Calculated properties

monoclinic Zn7MgO8 in No. 8, ε_[100] = +3%, uniaxial by rigid-ion Morse (force field) → volume 11.8 A^3/atom
monoclinic ZrHfSe4 in No. 12, +1% biaxial strain parallel to (100) by HSE06@PBE (remark: doubtful: the step to a band edge, which was taken from another method's bands, may not hold here) → theoretical minimum direct band gap 1.006 eV
orthorhombic MoNbO4 in No. 31 by PBEsol → theoretical band gap 0.00 eV
rhombohedral MgAl2O4 (magnesium aluminium oxide) in No. 160, -1.5% biaxial strain parallel to (0001) by rigid-ion Morse (force field) → volume 9.1 A^3/atom; vs lab value: unstrained MgAl2O4 (Fd-3m): volume = 9.87 Å³/atom (diffraction)